Computed values

Crystal, Space group, Theory, Remark, Result, experiment
MoPt2-type VPt2, "Immm, no. 71", rev-vdW-DF2, -, formation energy -0.56 eV per atom, formation enthalpy = -111.6 kJ/mol (direct synthesis calorimetry at 1473 K)
orthorhombic samarium orthochromite, -, RPBE, -, a 5.633 Å; b-axis length 7.751 Å; c 5.411 Å, "a = 3.86 Å (perovskite, pseudocubic cell, on the paper's own axes)"
cobalt monoboride (CoB), "Pnma, no. 62", r2SCANh, -, a 5.062 Å; b-axis length 3.045 Å; c 3.863 Å, "a = 5.25, b = 3.042, c = 3.956 Å (powder X-ray diffraction, on the paper's own axes)"
RbBiGeS4, "P21/c, no. 14", DFT (PBE), -, formation energy -0.65 eV per atom, -
tolbachite (copper dichloride), "C2/m, no. 12", r2SCAN+D3, in its own antiferromagnetic order, net magnetic moment μ 0.00 μB/atom, -
RbOs2O6, Fd-3m, PBE+D3, -, a 10.163 Å, "a = 10.108 Å (2 K, diffraction)"
cubic nickel(II) chromite, -, MS2, -, aggregate shear modulus 63.7 GPa; effective isotropic Young modulus Y 172 GPa; effective isotropic Poisson ratio 0.346, -
L12 YPd3, "Pm-3m, no. 221", PBE+D3, -, net magnetic moment μ 0.00 μB/atom, -
rock-salt thorium(IV) carbide, -, r2SCANh, -, formation energy -0.44 eV per atom, "formation enthalpy = -29.6 kcal/mol (298.15 K, combustion calorimetry)"
beta-germanium disulphide, "P21/c, no. 14", BEEF-vdW, -, atomic volume 29.1 Å3/atom, volume = 25.78 Å³/atom (diffraction)
orthorhombic chromium monoarsenide, -, revPBE+D3, -, C33 183 GPa; C44 61.7 GPa; C66 145 GPa, -
lacunar spinel GaNb4S8, -, DFT (PBEsol), -, a 9.918 Å, "a = 9.985 Å (293 K, diffraction)"
Mo2S3, P21/m, hybrid DFT (HSE06), -, formation energy -0.77 eV per atom, formation enthalpy = -406.87 kJ/mol (298 K)
beta-FeB, Pnma, DFT (r2SCAN), -, a 5.487 Å; b-axis length 2.927 Å; c 4.048 Å, "a = 5.493 Å (polycrystal, XRD, on the paper's own axes)"
zirconium silicon sulfide (ZrSiS), "P4/nmm, no. 129", revPBE+D3, -, atomic volume 16.2 Å3/atom, volume = 16.95 Å³/atom (diffraction)
CoTiO3, R-3, revPBE+D3, D3 may have made this false, spin contribution to the Co magnetic moment 2.43 μB, "ordered moment = 3.08 μB (ilmenite, for Co, 1.5 K, neutron powder diffraction)"